Formula  Space group  Method  Volume [Å³ per atom]  observed
orthorhombic Al2As7Ga2In4Sb  Amm2, No. 38  MACE-MPA-0 (machine-learned potential)  27.2  -
tetragonal AgRu3  P4/mmm, No. 123  PBEsol  14.2  -
γ-GaSe  R3m, No. 160  r2SCAN+D3(BJ)  24.5  GaSe (P63/mmc): volume 24.24 Å³/atom (diffraction)
anatase-type O2Zr  -  rigid-ion Morse (force field)  14.2  O2Zr (P21/c): volume 11.72 Å³/atom (diffraction)
tetragonal HfO8Si2Th  I-4m2, No. 119  r²SCAN  12.1  -
monoclinic AlN5Sc3Y  Cm, No. 8  PBEsol  11.3  -
monoclinic ordered Cd0.25Zn0.75Te  Pm, No. 6  r2SCAN+D3(BJ)  29.6  -
monoclinic Ru2Y5  C2/c, No. 15  PET-OMat-S (machine-learned potential)  26.1  -
tetragonal O6SnSr2Zr  P4/mmm, No. 123  LDA  13.3  -
SnO  Pmn21  PBE+D3(BJ)  18.5  SnO (P4/nmm): volume 18.13 Å³/atom (296 K, diffraction)
monoclinic Al2InN4Sc  Pm, No. 6  PBE  12.7  -
Pt3Al4  C2/m  PBE  17.8  -